DFT results

| crystal | symmetry | system | method | remark | result | measured |
|---|---|---|---|---|---|---|
| Ga₄B₃As₇ | R3 | - | DD-r2SCANH | - | theoretical smallest direct gap 2.518 eV | - |
| C4H5N3O2 | P1 | at 4 GPa | DFT (LDA) | - | theoretical smallest direct gap 1.956 eV | - |
| Ca₂Mg₂CsAs₃ | Pmmm | - | DFT-PBEsol | - | theoretical smallest direct gap 1.122 eV | - |
| Hf2TeSeH2Br2 | Pm | - | GW (G0W0 from r2SCAN) | - | theoretical smallest direct gap 2.785 eV; median energy of the optical transitions 6.140 eV | - |
| InGeTe₃ | P3̄1m | (0001) in-plane biaxial strain of +0.5% | DFT-HSE06 | - | theoretical smallest direct gap 1.163 eV | - |
| SnHf₂SSe₅ | P3m1 | - | HSE06+D3(BJ) | - | theoretical smallest direct gap 1.792 eV | - |
| HgAu₂SiSe₃Te | Cm | with the lattice vectors of Ag₂HgSiSe₃Te | DFT-HSE06 | doubtful | theoretical smallest direct gap 0.496 eV | - |
| CsRbK2Sr4Bi4 | I4mm | -0.8% biaxial strain in the (001) plane | DFT-r2SCAN | - | theoretical smallest direct gap 1.147 eV | - |
| Na₃PSe₄ | Pmn2₁ | with the lattice vectors of Ag₃PSe₄ | SOGGA11-X | - | theoretical smallest direct gap 4.114 eV | - |
| Li2TlAsS4 | I-42m | +1.5% biaxial strain in the (100) plane | SCAN | - | theoretical smallest direct gap 1.937 eV | - |
| ordered Mg₂Si₀.₅Ge₀.₅O₄ | F4̄3m | (001) in-plane biaxial strain of +0.75% | DFT-PBEsol | - | theoretical smallest direct gap 3.821 eV | - |
| Zn₂Cu₂Sr₃As₄ | P3̄m1 | (0001) biaxial strain, ε∥ = +2.4%, ε⊥ = 0 | DFT-HSE06 | doubtful | theoretical smallest direct gap 0.388 eV | - |
| ZnMg₂Se₂Te | I4̄m2 | - | DFT-HSE06 | - | theoretical smallest direct gap 2.598 eV | - |
| AlNaSe₂ | I4̄2d | uniaxial [110] strain of +0.8% | DD-PBE0 | - | theoretical smallest direct gap 4.232 eV | - |
| Ni₂PtPdZr₄Si₄ | Pm | - | AM05 | - | theoretical smallest direct gap 0.789 eV | - |
| ZrSe2O6 | P-3m1 | -1.5% biaxial strain in the (0001) plane | HSE06+D3 | doubtful: it relaxed to a cell whose proportions differ from the given one's by over 8% | theoretical smallest direct gap 5.623 eV; hole mass (harmonic mean over directions) 8.236 m_e; energy relative to the unstrained cell 4.306 meV/atom; mean in-plane stress, positive in tension -2.624 GPa | - |
| C₁₈H₂₂Al₂O₄Se₂ | P1̄ | - | rVV10 | doubtful: the cell isn't fully relaxed | theoretical smallest direct gap 3.511 eV | - |
| GaSc₃Ca₂B₄O₁₄ | R3 | with the lattice vectors of Ca₂Al₃GaB₄O₁₄ | DFT-HSE06 | - | theoretical smallest direct gap 6.642 eV | - |
| Tl₂PtF₆ | P3̄m1 | - | DFT-HSE06 | - | theoretical smallest direct gap 3.960 eV; median energy of the optical transitions 8.570 eV | - |
| SiO2 | P21/c | - | PBEsol0 | - | theoretical smallest direct gap 8.213 eV | SiO2 (P42/mnm): optical gap = 8.75 eV (single crystal, 290 K, optical absorption threshold) |
| C₈H₄N₂Se₂ | P2₁/c | with the lattice vectors of C₈H₄N₂S₂ | GW (G0W0 from r2SCAN) | - | theoretical smallest direct gap 4.710 eV | - |
| IrCaNaH₆ | P4/nmm | - | DD-RSH-CAM | - | theoretical smallest direct gap 6.220 eV | - |
| C₆H₂B₂Cl₂Se₄ | P1̄ | (001) in-plane biaxial strain of -1% | HSE06+D3(BJ) | - | theoretical smallest direct gap 3.893 eV | - |
| BiLi₅O₅ | C2/m | - | DFT-HSE06 | - | theoretical smallest direct gap 3.708 eV; hole mass (harmonic mean over directions) 1.077 m_e | - |
| C14H14F2N2OZn | P-1 | - | optB88-vdW | - | theoretical smallest direct gap 1.986 eV | - |
| MnSrO₃ | R3̄c | ↑↓↑↓ spin stacking of (0001) planes | r2SCAN+SOC | - | theoretical smallest direct gap 0.925 eV | MnSrO3 (4H hexagonal perovskite, P63/mmc): band gap = 2.5 eV (film, UV-Vis transmission) |
| C₇H₁₀N₂O₂ | P1̄ | pressurized to 2 GPa | DD-r2SCANH | - | theoretical smallest direct gap 7.746 eV | - |
| MgCd3Se4 | C2/m | +3% uniaxial strain along [100], other dimensions held | DFT-r2SCAN | - | theoretical smallest direct gap 0.506 eV | - |
| Tl₂O | R3̄m | uniaxial [112̄0] strain of +1.5% | HSE06+D3(BJ) | - | theoretical smallest direct gap 1.196 eV | - |
| MgSnO2 | Imma | - | HSEsol | - | theoretical smallest direct gap 2.648 eV | - |
| La3AsS3 | P21/m | +1.6% uniaxial strain along [001] | TASK | - | theoretical smallest direct gap 1.221 eV | - |
| NaK3ZrSe2S2 | Cmm2 | - | DFT-HSE06 | - | theoretical smallest direct gap 3.424 eV; median energy of the optical transitions 6.454 eV | - |